Computed values

Formula	Symmetry	Case	Method	Result	measured
magnesium tin nitride	R3m	-	LDA	enthalpy of formation -0.47 eV/atom	-
tetragonal BaTiO3	P4mm	-0.5% uniaxial strain along [100]	r2SCAN	volume per atom 12.9 Å³/atom	unstrained BaTiO3 (P4mm): volume 12.85 Å³/atom (diffraction)
zirconium nitride	P6_3/mmc	under biaxial strain of +3% in the (0001) plane, other dimensions fixed	PBEsol	DOS within ~0.2 eV of EF 0.259 states/eV per atom; ΔE vs. the undeformed cell 40.22 meV/atom; average in-plane stress (tensile positive) 17.43 GPa	-
B4 magnesium oxide	-	-	PW91	calculated band gap 3.15 eV	MgO (rock salt, Fm-3m): band gap 7.7 eV